stannite Cu2HgSiTe4, Ir_Cu, on 1 of 8 sublattice sites by DFT-r2SCAN → lattice constant a 6.170 Å, lattice constant c 11.82 Å, mean distance from the doped site to its 4 nearest neighbours 2.558 Å, change in volume per atom 0.410 %
In2Ga5As2Sb5 (P1, triclinic), Ge_Ga (site 2 of 5), on 1 of 10 sublattice sites by DFT-r2SCAN → lattice constant a 4.375 Å, lattice constant b 9.640 Å, lattice constant c 10.61 Å, mean distance from the doped site to its 4 nearest neighbours 2.611 Å, change in volume per atom 0.770 %
Co2AlGe2 (C2/m, monoclinic) by DFT-r2SCAN → lattice constant a 6.961 Å, lattice constant b 4.020 Å, lattice constant c 4.720 Å, density 7.294 g/cm³, mean distance to the nearest neighbour 2.374 Å, mean distance from Ge to its 11 nearest neighbours 2.628 Å
double perovskite MgLa2TiO6 by DFT-PBEsol → lattice constant a 5.525 Å, lattice constant b 5.575 Å, lattice constant c 9.569 Å [observed: a = 5.564 Å (powder XRD, on the paper's own axes)]